3R-molybdenum(IV) sulfide in R3m, No. 160 by PBE+D3(BJ) -> volume per atom 17.2 A^3/atom [experimental value: volume 17.68 Å³/atom (diffraction)]
CsCl-type cobalt monosilicide in Pm3̄m, No. 221 by DFT (LDA) -> volume per atom 10.2 A^3/atom
chalcopyrite AGS, +2% (001) biaxial strain by DFT (LDA) -> volume per atom 20.7 A^3/atom [experimental value: unstrained AgGaS2 (I-42d): volume 21.30 Å³/atom (diffraction)]
InGaS2 in R3m by MACE-MPA-0+D3(BJ) (machine-learned potential) -> volume per atom 24.3 A^3/atom
orthorhombic FeRhPdAl in Pmmm, No. 47 by DFT-PBEsol (remark: not the ground state) -> volume per atom 13.4 A^3/atom
tetragonal TaVS₅ in I4mm, No. 107 by DFT-PBEsol -> volume per atom 30.9 A^3/atom
cubic PtCuNi in F4̄3m, No. 216 by EAM (force field) -> volume per atom 13.7 A^3/atom
trigonal Ag₃Bi₂PSe₆ in P3̄m1, No. 164 by DFT-PBE -> volume per atom 23.6 A^3/atom